ordered Ga0.2Al0.8As0.6Sb0.4 (R3m, no. 160); PET-OMat-S (machine-learned potential) (remark: without LO-TO splitting); maximum zone-center phonon frequency (no LO-TO splitting) 357 1/cm
InGaSeS (Pm); HISS; aggregate compressional wave velocity V_P 2.434 km s⁻¹; transverse wave speed c_T in a polycrystalline solid 1.385 km s⁻¹; Debye temperature from elastic constants 147.2 K
ordered Cd0.4Hg0.4Zn0.2S (R3m, no. 160); PET-OMat-S (machine-learned potential); frequency of the lowest Γ-point optical mode (negative values denote imaginary frequencies) 22.58 1/cm
ZrCaO3 (R3c, no. 161); PET-OMAD-S (machine-learned potential) (remark: without LO-TO splitting); maximum zone-center phonon frequency (no LO-TO splitting) 747 1/cm
CuIr3 (Pmmm, no. 47); HSE; E_f 0.12 eV atom⁻¹
beta-PdBi2; r2SCAN-L; electronic DOS in a window of about ±0.2 eV centered on the Fermi energy 0.449 states/eV per atom; Fermi-surface average of v_F 8.000 10⁵ m/s
ordered Cd0.75Mg0.25Se0.75Te0.25 (P3m1, no. 156); GGA-PBEsol (remark: doubtful); mean high-frequency relative permittivity 7.166; mean κ_lat (T = 300 K) 4.780 W/(m·K); κ_lat ⊥ c at room temperature 5.131 W/(m·K); κ_L,c(300 K) 4.079 W/(m·K); mean phonon thermal conductivity κ_ph at room temperature, excluding phonon-isotope scattering 4.878 W/(m·K); long-wavelength refractive index n_∞ averaged over polarisation directions 2.677
ordered Mg0.5Cd0.5Te (R3m, no. 160), -2% uniaxial strain along [0001]; GGA-PBEsol; volume 33.6 Å^3/atom
SnLi2O3 (Cmc2_1, no. 36); r²SCAN; volume 11.9 Å^3/atom
bcc Ta, +2% uniaxial strain along [001], other dimensions held; r²SCAN; bulk resistivity at room temperature 15.6 uOhm cm; vs experiment: unstrained Ta (bcc, Im-3m): resistivity = 12.5 μΩ cm (293 K)
Co3Mg2As (R-3m, no. 166); LDA; electronic DOS in a window of about ±0.2 eV centered on the Fermi energy 1.081 states/eV per atom; degree of spin polarisation around E_F -56.35 %; highest spin moment of any atom 0.647 μ_B
YMnF6 (Fm-3m); PET-OMat-S (machine-learned potential); frequency of the lowest Γ-point optical mode (negative values denote imaginary frequencies) -603.4 1/cm
AlPt (P4/nmm, no. 129); GGA-PBEsol; basal-plane resistivity scaling figure of merit (ρ_0λ) 9.372 10⁻¹⁶ Ω m²; bulk resistivity × MFP, c direction 10.42 10⁻¹⁶ Ω m²; energy per atom referenced to the P213 structure 96.32 meV per atom
Ta3ZrW2C3 (P3m1); HSE; computed E_gap 0.00 eV
Ca4SbTe2Cl (I4/mmm, no. 139); r²SCAN (remark: doubtful); average electron effective mass 0.39 m_0
ordered Ba0.25Sr0.75O (Pm-3m, no. 221), +2% biaxial strain in the (001) plane, other dimensions held; GGA-PBEsol; total energy per atom referenced to zero strain 8.427 meV per atom; avg. in-plane stress (+ = tension) 3.767 GPa
CuIrTi (Cmcm, no. 63); GGA-PBEsol; ρ 12.24 g/cm^3; mean nearest-neighbor separation 2.597 angstrom; a 2.973 angstrom; b-axis length 13.12 angstrom; length of lattice vector c 4.225 angstrom; average distance from the Ir site to its 10 nearest neighbors 2.674 angstrom
Ca2BN2Cl (R-3m, no. 166); MS-B86bl; volume 18.5 Å^3/atom; vs experiment: Ca2BN2Cl (Pnma): volume = 16.94 Å³/atom (diffraction)
TeOSe (P21/m); r2SCAN+D3(BJ); a 4.285 angstrom; b-axis length 3.700 angstrom; length of lattice vector c 7.881 angstrom; ρ 5.953 g/cm^3; mean nearest-neighbor separation 2.163 angstrom; average distance between Se and its 2 nearest neighbours 2.635 angstrom
NbFe2In (Fm-3m), -1% biaxial strain in the (110) plane; r²SCAN; total energy per atom referenced to zero strain 3.701 meV per atom; avg. in-plane stress (+ = tension) -4.285 GPa
Ge3Si2C3 (Fmm2, no. 42); TM (remark: doubtful: the cell isn't fully relaxed); volume 13.2 Å^3/atom
RuN2 (Pnnm); MACE-MPA-0 (machine-learned potential); volume 9.4 Å^3/atom
CrTa5 (C2/m, no. 12), +2% uniaxial strain along [001], other dimensions held; GGA-PBEsol (remark: without LO-TO splitting); maximum zone-center phonon frequency (no LO-TO splitting) 219 1/cm
RuBaAs (P4/nmm, no. 129); LDA+SOC; electronic DOS in a window of about ±0.2 eV centered on the Fermi energy 0.686 states/eV per atom
ScCo4Zn (F-43m), +4.5% uniaxial strain along [111], other dimensions held; GGA-PBEsol (remark: without LO-TO splitting); maximum zone-center phonon frequency (no LO-TO splitting) 350 1/cm
Sc3Si (P63/mmc); r2SCAN+rVV10; volume 19.7 Å^3/atom
ordered RbAgSe0.5Te0.5 (P-6m2, no. 187), -3% biaxial strain in the (10-10) plane; PET-MAD-S 1.6 (machine-learned potential); frequency of the lowest Γ-point optical mode (negative values denote imaginary frequencies) 41.99 1/cm
Ga4CdP4Te (R3m, no. 160); HSE; computed E_gap 0.73 eV
In2ZnSc (P4/mmm, no. 123); r2SCAN+rVV10; electronic DOS in a window of about ±0.2 eV centered on the Fermi energy 0.305 states/eV per atom; Fermi-surface average of v_F 8.402 10⁵ m/s
In2AuPd2 (P3m1, no. 156); r²SCAN; E_f -0.45 eV atom⁻¹
InZr3C (Pm-3m, no. 221); PET-MAD-S 1.6 (machine-learned potential); aggregate compressional wave velocity V_P 5.562 km s⁻¹; transverse wave speed c_T in a polycrystalline solid 3.055 km s⁻¹; Debye temperature from elastic constants 378.5 K
Pt3SiGe (Cmcm); r²SCAN; ρ 14.56 g/cm^3; mean nearest-neighbor separation 2.495 angstrom; a 3.452 angstrom; b-axis length 12.08 angstrom; length of lattice vector c 7.503 angstrom; average distance between Ge and its 7 nearest neighbours 2.630 angstrom